Simulation summary

Task: estimate the SCAN result for TiWO<sub>5</sub> in Amm2.
Answer: average DOS within approximately ±0.2 eV of the Fermi level 0.069 states/eV per atom

Q: What does optB88-vdW give for TiW<sub>2</sub>Ta<sub>2</sub> in Cm (-2.4% [001] uniaxial strain)?
A: The average DOS within approximately ±0.2 eV of the Fermi level is 1.125 states/eV per atom.

Q: What does PBEsol give for NiSi in P63/mmc (started as wurtzite)?
A: The average DOS within approximately ±0.2 eV of the Fermi level is 0.480 states/eV per atom, the average electron speed at the Fermi level is 7.107 10⁵ m/s and the ΔE relative to P213 is 462.2 meV/atom.

Q: What does LDA give for ZrMoS4 in P-6m2 (remark: doubtful)?
A: The average DOS within approximately ±0.2 eV of the Fermi level is 0.197 states/eV per atom.

Q: What does PBEsol give for WPt in Cmmm (on the lattice of WAg)?
A: The average DOS within approximately ±0.2 eV of the Fermi level is 1.226 states/eV per atom and the average electron speed at the Fermi level is 4.439 10⁵ m/s.

Task: estimate the PBE result for terbium monotelluride in P-6m2.
Answer: average DOS within approximately ±0.2 eV of the Fermi level 3.295 states/eV per atom, average electron speed at the Fermi level 0.714 10⁵ m/s, spin polarisation near the Fermi level -66.31 % and largest local spin magnetic moment μ<sub>spin</sub> 5.698 μB

Q: What does PBE give for TiNbO<sub>4</sub> in I-4m2 (ε<sub>biax</sub> = +1.6% in the (001) plane, all other strains zero)?
A: The average DOS within approximately ±0.2 eV of the Fermi level is 0.595 states/eV per atom, the spin polarisation near the Fermi level is 74.59 %, the largest local spin magnetic moment μ<sub>spin</sub> is 0.468 μB, the strain-induced change in total energy is 8.099 meV/atom and the average in-plane stress (tensile positive) is 6.548 GPa.

Task: estimate the PBEsol result for PdNi in R-3m (+2% biaxial strain in the (0001) plane).
Answer: average DOS within approximately ±0.2 eV of the Fermi level 1.559 states/eV per atom, average electron speed at the Fermi level 2.924 10⁵ m/s, spin polarisation near the Fermi level -77.42 %, largest local spin magnetic moment μ<sub>spin</sub> 0.863 μB, strain-induced change in total energy 10.97 meV/atom and average in-plane stress (tensile positive) 6.883 GPa

Q: What does rVV10 give for TiOCl in Pmmn (+1.5% biaxial strain in the (001) plane)?
A: The average DOS within approximately ±0.2 eV of the Fermi level is 0.595 states/eV per atom, the strain-induced change in total energy is 3.147 meV/atom and the average in-plane stress (tensile positive) is 2.267 GPa.

Task: estimate the rev-vdW-DF2 result for CdPbAsCl in P3m1 (pressure: 1.5 GPa).
Answer: average DOS within approximately ±0.2 eV of the Fermi level 0.215 states/eV per atom

Task: estimate the PBE result for Pt<sub>2</sub>LiZn in P4/mmm.
Answer: average DOS within approximately ±0.2 eV of the Fermi level 0.246 states/eV per atom, average electron speed at the Fermi level 8.042 10⁵ m/s, Hill-averaged shear modulus G<sub>H</sub> 54.38 GPa, E<sub>VRH</sub> 144.1 GPa, elastic stiffness c11 166.7 GPa and elastic stiffness c12 118.3 GPa

Q: What does LDA give for chromium vanadate in Cmmm (relaxed from Cmmm)?
A: The average DOS within approximately ±0.2 eV of the Fermi level is 0.382 states/eV per atom, the spin polarisation near the Fermi level is 92.23 % and the largest local spin magnetic moment μ<sub>spin</sub> is 2.128 μB.
Experimentally, CrVO4 (Cmcm) has an ordered moment of 2.1 μB (powder, for Cr, 4.2 K, low-resolution neutron diffraction).

Q: What does LDA give for CdZn<sub>2</sub>PSb in P4mm?
A: The average DOS within approximately ±0.2 eV of the Fermi level is 0.329 states/eV per atom.

Q: What does revPBE give for Li<sub>3</sub>In in Fm-3m?
A: The average DOS within approximately ±0.2 eV of the Fermi level is 0.411 states/eV per atom, the average electron speed at the Fermi level is 8.364 10⁵ m/s, the Hill-averaged shear modulus G<sub>H</sub> is 13.69 GPa, the E<sub>VRH</sub> is 34.43 GPa, the elastic stiffness c11 is 30.58 GPa and the elastic stiffness c12 is 20.19 GPa.

Q: What does PBE give for RuCo3Si4 in R3 (-1% biaxial strain in the (0001) plane)?
A: The average DOS within approximately ±0.2 eV of the Fermi level is 0.539 states/eV per atom, the spin polarisation near the Fermi level is -44.89 %, the largest local spin magnetic moment μ<sub>spin</sub> is 0.290 μB, the strain-induced change in total energy is 2.750 meV/atom and the average in-plane stress (tensile positive) is -3.863 GPa.

Task: estimate the PBEsol result for VPb3 in Pm-3n.
Answer: average DOS within approximately ±0.2 eV of the Fermi level 0.828 states/eV per atom and spin polarisation near the Fermi level 26.80 %

Q: What does r2SCAN give for NaTi<sub>2</sub>CAs in P4mm (-3.6% [100] uniaxial strain) (remark: doubtful)?
A: The average DOS within approximately ±0.2 eV of the Fermi level is 0.318 states/eV per atom.

Task: estimate the PBEsol result for Ti2MnRh in P4/mmm (remark: doubtful).
Answer: average DOS within approximately ±0.2 eV of the Fermi level 0.251 states/eV per atom

Task: estimate the PW91 result for SrSc2PbO6 in P4/mmm (at 3 GPa).
Answer: average DOS within approximately ±0.2 eV of the Fermi level 0.985 states/eV per atom

Q: What does LDA give for niobium nitride in Fm-3m (remark: doubtful)?
A: The average DOS within approximately ±0.2 eV of the Fermi level is 0.428 states/eV per atom.

Task: estimate the WC result for rock-salt niobium carbide.
Answer: average DOS within approximately ±0.2 eV of the Fermi level 0.359 states/eV per atom and average electron speed at the Fermi level 8.192 10⁵ m/s

Task: estimate the PBE result for LiRuGa<sub>2</sub> in Fm-3m.
Answer: average DOS within approximately ±0.2 eV of the Fermi level 0.427 states/eV per atom and average electron speed at the Fermi level 7.010 10⁵ m/s

Task: estimate the LDA (VWN) result for a sheet of TaS2.
Answer: average DOS within approximately ±0.2 eV of the Fermi level 0.768 states/eV per atom

Q: What does optB88-vdW give for Ir<sub>2</sub>ZnSi<sub>2</sub> in P-3m1 ((0001) in-plane biaxial strain of +1%)?
A: The average DOS within approximately ±0.2 eV of the Fermi level is 0.317 states/eV per atom.

Task: estimate the PBE+D3(BJ) result for NbMoS<sub>3</sub>Se in P3m1 ((0001) in-plane biaxial strain of +3.6%).
Answer: average DOS within approximately ±0.2 eV of the Fermi level 0.485 states/eV per atom, strain-induced change in total energy 33.28 meV/atom and average in-plane stress (tensile positive) 7.758 GPa

Q: What does PBEsol give for Ga<sub>3</sub>AlN<sub>2</sub>As<sub>2</sub> in Cmm2 ((001) in-plane biaxial strain of +2%) (remark: doubtful)?
A: The average DOS within approximately ±0.2 eV of the Fermi level is 0.099 states/eV per atom.

Task: estimate the r2SCAN result for InAlO3 in Pm-3m (on the lattice of LaAlO3).
Answer: average DOS within approximately ±0.2 eV of the Fermi level 0.222 states/eV per atom

Q: What does PBEsol give for RbLaCuO<sub>3</sub> in Imm2 (pressure: 8 GPa)?
A: The average DOS within approximately ±0.2 eV of the Fermi level is 0.146 states/eV per atom.

Q: What does PBE give for Sb<sub>2</sub>AlAs<sub>3</sub> in I-4m2?
A: The average DOS within approximately ±0.2 eV of the Fermi level is 0.336 states/eV per atom.

Q: What does WC give for NiAs-type chromium antimonide?
A: The average DOS within approximately ±0.2 eV of the Fermi level is 0.565 states/eV per atom, the average electron speed at the Fermi level is 4.618 10⁵ m/s, the spin polarisation near the Fermi level is 24.40 % and the largest local spin magnetic moment μ<sub>spin</sub> is 2.630 μB.
Experimentally, it has an ordered moment of 2.7 μB (hexagonal, for Cr, neutron diffraction).

Q: What does rev-vdW-DF2 give for NiAg in Pm-3m (remark: doubtful)?
A: The average DOS within approximately ±0.2 eV of the Fermi level is 1.155 states/eV per atom and the spin polarisation near the Fermi level is -62.12 %.

Q: What does AM05 give for body-centered cubic molybdenum?
A: The average DOS within approximately ±0.2 eV of the Fermi level is 0.627 states/eV per atom and the average electron speed at the Fermi level is 7.810 10⁵ m/s.